PET-MAD-S 1.6 (machine-learned potential) gives hP12-tungsten diboride (P63/mmc, No. 194) a heat of formation of -0.4 eV atom⁻¹.
PBE+D2 gives a two-dimensional structure of zirconium monochloride (ZrCl) (bilayer, 180° twist, Cl on top of Cl) an E_vac − EF of 3.9 eV.
PBE gives TaAsP (P4/mmm) (1 + 1 superlattice) a heat of formation of -0.3 eV atom⁻¹.
PBE predicts that WSiGe (P4/mmm) (1 + 1 superlattice) has a bulk modulus B of 194 GPa.
PBEsol gives SnGe3Te4 (Cm) a mean bond length at the Te site for 6-fold coordination of 3.022 Å.
PBE gives In2Al2SbAs2P (Pmm2) (2 + 2 superlattice) (remark: doubtful: the gap is so narrow that the bands may be inverted) an effective mass of electrons of 0.05 mₑ.
PBE gives Hg2MgZnSe2Te2 (Pmm2, No. 25) (2:2 superlattice) a heat of formation of -0.5 eV atom⁻¹.
LDA gives a two-dimensional structure of bismuth trisulfide (Bi2S3) (bilayer, parallel stacking, S over S) an E_vac − E_VBM of 6.4 eV.
MACE-MPA-0 (machine-learned potential) gives ZrHfCN (P4/mmm, No. 123) a heat of formation of -1.4 eV atom⁻¹.
rSCAN gives a two-dimensional structure of WSSe (remark: doubtful: it includes the strain energy of another functional's geometry) a heat of formation of -0.7 eV atom⁻¹.
PBE+D3(BJ) predicts that a sheet of GaS (two layers, turned 180°, S over S) has an a-axis lattice constant of 3.603 Å, an average nearest-neighbor distance ⟨dNN⟩ of 2.356 Å, a height difference Δz between the highest and lowest atoms of 13.01 Å and a center-to-center interlayer distance of 8.343 Å.
HSE06 predicts that a two-dimensional structure of NiClBr (180°-twisted bilayer, Cl-on-Ni stacking) has a magnetic moment of 0.7 Bohr magnetons per atom.
PBE predicts that TiGaAl2Sb2As2 (Pmm2, No. 25) (4:4 superlattice) (remark: doubtful) has a DOS within ~0.4 eV of EF of 0.420 states/eV per atom and an electron spin polarization in an energy window around EF of 80.14 %.
PET-MAD-S 1.6 (machine-learned potential) gives In2PSb (P-4m2, No. 115) a heat of formation of -0.3 eV atom⁻¹.
AM05 gives PtPdTe4 (P2/m, No. 10) a volume per atom of 25 Å3/atom.
MACE-MPA-0+D3(BJ) (machine-learned potential) gives a two-dimensional structure of PbHgTe2 a heat of formation of 0.1 eV atom⁻¹.
PBEsol predicts that TiVSiGe (Pmmm, No. 47) (2:2 superlattice) has a DOS within ~0.4 eV of EF of 0.649 states/eV per atom.
PBE+D3(BJ) predicts that a two-dimensional structure of BiInSeTe2 (parallel bilayer, Te-on-In stacking) (remark: doubtful) has an electron affinity χ of 5.2 eV.
PBE predicts that NiPtPd2Si4 (P-1, No. 2) (2:2 superlattice) has a heat of formation of -0.6 eV atom⁻¹.
PET-OMat-S (machine-learned potential) predicts that Co2AgPd (P-6m2, No. 187) (1:1 superlattice) has a heat of formation of 0.3 eV atom⁻¹.
HSE06@PBE gives a sheet of PbBr2 (two layers, parallel, Br over Pb) an electron affinity χ of 4.0 eV.
LDA predicts that a two-dimensional structure of HfSTe (bilayer, 180° twist, S on top of S) (remark: doubtful) has an E_vac − EF of 4.9 eV.
PBEsol gives Fe2Co2NiPt (P4mm) (2 + 2 superlattice) a magnetic moment of 1.6 Bohr magnetons per atom.
WC predicts that platinum (Pt) (Fm-3m, No. 225) has a volume per atom of 15 Å3/atom. In the lab, it shows a volume of 15.08 Å³/atom (diffraction).
PBEsol gives MgZnCd2Te4 (P-4m2, No. 115) (1:1 superlattice) an effective mass of electrons of 0.09 mₑ.
PBEsol predicts that W2CrMoN4 (P-3m1, No. 164) (1:1 superlattice) (remark: doubtful) has a theoretical density of 12.47 g cm⁻³, an average nearest-neighbor distance ⟨dNN⟩ of 2.119 Å, an a-axis lattice constant of 2.823 Å, a cell length c of 11.03 Å, a mean bond length at the Mo site for 6-fold coordination of 2.210 Å and a mean bond length at the Cr site for 6-fold coordination of 2.078 Å.
PET-MAD-S 1.6 (machine-learned potential) predicts that Cs2Na2TeS (P4mm, No. 99) (1:1 superlattice) has a volume per atom of 35 Å3/atom.
PET-MAD-S 1.6 (machine-learned potential) gives WGaB (Cmcm) a Voigt–Reuss–Hill shear modulus of 147.9 GPa, an E_VRH of 365.5 GPa, a max. Γ phonon freq. (computed cell) of 736.2 cm-1, a ν_VRH of 0.236, an isotropic aggregate VP of 5.799 km s⁻¹ and a transverse sound velocity vt of the polycrystalline aggregate of 3.409 km s⁻¹.
PBEsol gives TaTiRu2Rh2Co2 (Pmmm, No. 47) (2:2 superlattice) a heat of formation of -0.3 eV atom⁻¹.
PBEsol predicts that TiCrN2 (P4/mmm) (3 + 3 superlattice) (remark: not the ground state) has a calculated E_gap of 0.0 eV.
r2SCAN+rVV10 gives a two-dimensional structure of GeBiSbTe4 a calculated smallest valence-to-conduction band gap at the same k-point of 0.738 eV.
LDA predicts that TiMoC (P3m1) has a DOS within ~0.4 eV of EF of 0.620 states/eV per atom.